Computed values

* tetragonal ScAg2 (I4/mmm, No. 139): DFT (PBEsol) phonon-limited resistivity at 300 K along the best direction 9.01 μΩ cm, ratio of the highest to the lowest resistivity by direction 1.09, phonon-limited resistivity at 77 K by Ziman's formula 1.55 μΩ cm, rise of the phonon-limited resistivity with temperature at 300 K 0.36 % per K, Drude lifetime of the electrons at 300 K 27.6 fs, plasma energy in PBEsol 4.37 eV
* NiAs-type LaI: r2SCAN meta-GGA magnetic moment 0.00 μB/atom
* triclinic NbS2ICl (P-1, No. 2): HSE06 hybrid DFT theoretical least direct gap 2.41 eV
* tetragonal MgPt (P4/mmm, No. 123): r2SCAN meta-GGA formation energy -0.89 eV/atom [lab value: MgPt (P213): formation enthalpy = -157 kJ/mol (give or take 0.022, at 298 K, by solution calorimetry)]
* hexagonal Hf2Zr3Ir3H (P6_3/mcm, No. 193): r2SCAN meta-GGA formation energy -0.83 eV/atom
* BaAcPdAg (Amm2): r2SCAN meta-GGA volume 31.7 Å³/atom
* orthorhombic Ca3In2N4 (Pnnm, No. 58): HSE06 hybrid DFT theoretical band gap 1.66 eV
* orthorhombic GaGeP (Pmn2_1, No. 31): an optimally tuned hybrid with spin-orbit coupling theoretical band gap 1.26 eV